First-principles data

r2SCAN meta-GGA predicts that the (001) face of orthorhombic YMgCu₁₀ (Pmmm) has a surface formation energy of 1.35 J/m².
r2SCAN meta-GGA predicts that monoclinic Pd₈SbAs₂ (C2/m) has a magnetization M of 0.00 μB/atom.
r2SCAN+rVV10 gives tetragonal Tb₂Mg (I4/mmm) an A({001})/A_total from the Wulff construction of 13 %.
r2SCAN+rVV10 gives monoclinic La₆Cu₆O₁₇ (C2/m) a cell volume per atom of 14.0 Å³ per atom.
r2SCAN meta-GGA gives rhombohedral Co₈Rh₁₅VS₃₂ (R3̄m) (remark: the magnetic order is undecided) a magnetization M of 0.04 μB/atom.
r2SCAN meta-GGA gives LaCo2 (P6/mmm) a magnetization M of 0.00 μB/atom.
the study of adsorption in BEEF-vdW (on RPBE's structures) predicts that the (101) face of orthorhombic Sr₃NiZn₂ (Pnma) (slab: large) has a standard deviation of the hydrogen adsorption energy over the BEEF-vdW ensemble of 0.14 eV, a standard deviation of the sulfur adsorption energy over the BEEF-vdW ensemble of 0.22 eV and a σ_BEEF-vdW(ΔE_ads(H) − ΔE_ads(S)) of 0.16 eV.
r2SCAN+U predicts that sarcopside-type Ni₃(PO₄)₂ has a calculated minimum direct band gap of 4.06 eV. Experiment gives it a band gap of 4.74 eV (powder, diffuse reflectance).
r2SCAN+rVV10 predicts that In2Se5 (C2/m) has a calculated energy band gap of 1.06 eV.
r2SCAN+rVV10 predicts that Ge4Se9 (Pca21) has a ρ of 4.38 g/cm3, an energy relative to the most stable decomposition products of 6 meV per atom and an energy of cohesion of 3.39 eV atom⁻¹.
r2SCAN+rVV10 gives HgSnBi2 (Pmmn) an average energy of a set of vacancies of 0.66 eV.
r2SCAN meta-GGA predicts that orthorhombic Nd₂Mo₃O₁₂ (Pbcn) (remark: 4f moments left out) has a magnetization M of 0.00 μB/atom.
r2SCAN+U gives monoclinic Na₂FeAlSi₄O₁₂ (C2) a bulk modulus of 129 GPa.
r2SCAN+rVV10 predicts that chalcopyrite ZnGeP₂ has an equilibrium crystal shape (ECS) elongation of 1.019, a flatness of the minimum-surface-energy crystal shape of 1, an area fraction of the dominant facet family in the Wulff shape of 34 %, an area-weighted mean surface energy from the Wulff construction of 1.09 J/m², a 5 nm particle formation energy of -0.112 eV atom⁻¹ and a sphericity of the equilibrium crystal shape of 0.96.
r2SCAN meta-GGA predicts that rhombohedral CdTiO₃ has a cell volume per atom of 11.8 Å³ per atom. Experiment gives CdTiO3 (R-3) a volume of 11.85 Å³/atom (diffraction).
r2SCAN meta-GGA predicts that the (110) surface of RaHfO3 (Pm-3m) has a surface formation energy of 1.50 J/m².
r2SCAN meta-GGA gives the (021) face of monoclinic K₃As₂Te₄ (C2/c) a surface formation energy of 0.17 J/m².
r2SCAN meta-GGA predicts that monoclinic Ca₃Si₂P₄ (P2₁/c) has an equilibrium crystal shape (ECS) elongation of 1.01, a flatness of the minimum-surface-energy crystal shape of 1.272, an area fraction of the dominant facet family in the Wulff shape of 36 %, an area-weighted mean surface energy from the Wulff construction of 0.77 J/m², a 5 nm particle formation energy of -0.898 eV atom⁻¹ and a sphericity of the equilibrium crystal shape of 0.88.
r2SCAN+rVV10 predicts that ErAgTe2 (P-421m) has a shear modulus of 25 GPa and a Young's modulus of 63 GPa.
HSE06 hybrid DFT gives hexagonal ScHI₂ (P6₃/mmc) a calculated energy band gap of 2.79 eV.
r2SCAN+rVV10 gives a neutral selenium vacancy in rhombohedral Sb₂TeSe₂ (R3m) a total magnetic moment change ΔM upon vacancy formation of 0.00 μ_B.
r2SCAN meta-GGA predicts that trigonal Zn₁₇W₁₈MoN₃₆ (P3̄m1) has a largest atomic magnetic moment of 1.58 μ_B, a saturation magnetic polarisation J_s of 0.04 T, an absolute DOS spin polarization at E_F of 22 % and an energy change from FM to the most stable non-FM ordering of 7 meV per magnetic atom.
the study of adsorption in HSE06+D4 (starting from r2SCAN's structures) gives the (101̄4) face of rhombohedral La₂CSe (R3̄m) (slab: large) an energy of adsorption of chlorine from D4-corrected HSE06 of -1.83 eV.
HSE06 hybrid DFT predicts that monoclinic AgCd₂InS₄ (Cm) has a calculated minimum direct band gap of 1.26 eV and a calculated energy gap including spin-orbit interaction of 1.25 eV.
r2SCAN meta-GGA gives Ag8Sn3 (P21/m) a shear modulus of 25 GPa and a Young's modulus of 68 GPa.
r2SCAN+rVV10 gives trigonal PbCd₂Cl₆ (P3̄1m) a ΔH_f of -1.42 eV atom⁻¹.
r2SCAN meta-GGA gives the (112) face of α-CsReO₄ a surface formation energy of 0.12 J/m².
harmonic phonons (r2SCAN, with PBEsol+U's Born charges) predicts that tetragonal BaLaMgRuO₆ (I4̄) has a r2SCAN wavenumber of the lowest Γ-point optical phonon (negative when imaginary) of -44 cm^-1, a r2SCAN wavenumber of the highest optical mode at Γ excluding the non-analytical term of 728 cm^-1, an ω_min at cell-doubling q-points (r2SCAN, negative if imaginary) of 44 cm^-1, a most negative vibrational frequency with the r2SCAN meta-GGA (0 if all frequencies are real) of -44 cm^-1 and a maximum phonon energy ħω_max (r²SCAN) of 728 cm^-1.
r2SCAN+rVV10 gives IrO2 (P42/mnm) a magnetization M of 0.00 μB/atom.
r2SCAN, against HSE06's band edges gives a molybdenum-for-tantalum substitution in tetragonal Ta₉VO₂₅ (I4̄) an E_C − E_D of 1.30 eV, an E_A − E_V of 3.87 eV and an ionisation energy of the defect's deepest level with respect to the closer band edge of 1.30 eV.
r2SCAN meta-GGA predicts that orthorhombic Eu₃Rh (Pnma) has a ΔH_f of -0.33 eV atom⁻¹.
r2SCAN+rVV10 gives orthorhombic TiSn₂S₄ (Pbam) a ΔH_f of -0.91 eV atom⁻¹.